Computed values

Crystal; Symmetry; measured; Theory; Computed energy gap [eV]
Zn2ScSbO6; R3; -; G0W0 with spin-orbit coupling; 4.95
LaPd2Bi2; P4/nmm; -; r²SCAN; 0.00
K3NbS4; I-43m; -; HSE06; 3.12
NaLiTeO4; Pmc21; -; r²SCAN; 2.49
CsReCl4; P4/mmm; -; HSE06; 2.75
germanium monosulfide (GeS); P6_3mc; GeS (Pnma): band gap = 1.59 eV (single crystal, room-temperature absorption); GW (G0W0@r2SCAN); 3.12
CsSn2Br5; I4/mcm; optical gap = 3.3 eV (powder, diffuse reflectance); HSE06+D3; 3.04
Cs2MnAuAs; P4/nmm; -; r2SCAN+rVV10; 0.00